Computed values

- vysotskite (PdS) (P4_2/m): MACE-MPA-0 (a learned potential that was trained on PBE), at its own relaxed structure and not DFT's heat of formation -0.35 eV/atom; vs lab value: formation enthalpy = -75 kJ/mol, or -0.389 eV/atom
- monoclinic KBaB5O9 (P2_1/c): revTPSS heat of formation -2.55 eV/atom
- spinel ZnCr2O4: B3LYP (remark: in its own antiferromagnetic order) magnetic moment 0.00 μB per atom
- orthorhombic CrOCl (Pmmn): r²SCANh a 3.188 Å, cell parameter along the b axis 3.856 Å, c lattice constant 8.027 Å; vs lab value: a = 3.179 Å (on the paper's own axes)
- cubic Mg3Al2Si3O12 (Ia-3d): B3LYP (remark: the highest of several) Γ-point LO phonon wavenumber 1046 1/cm
- KClO4 (Pnma): r2SCAN a 8.788 Å, cell parameter along the b axis 5.636 Å, c lattice constant 7.238 Å; vs lab value: a = 8.82 Å (oP24, on the paper's own axes)
- rock-salt BaO (Fm-3m): r²SCAN+rVV10 maximum Gamma-point phonon wavenumber with the LO-TO correction 411 1/cm, Γ-point LO phonon wavenumber 411 1/cm; vs lab value: zone-centre LO phonon = 425 cm⁻¹ (cubic)
- monoclinic Li2ZrO3 (C2/c): HSE06 heat of formation -2.84 eV/atom; vs lab value: formation enthalpy = -1762.3 kJ/mol (298 K)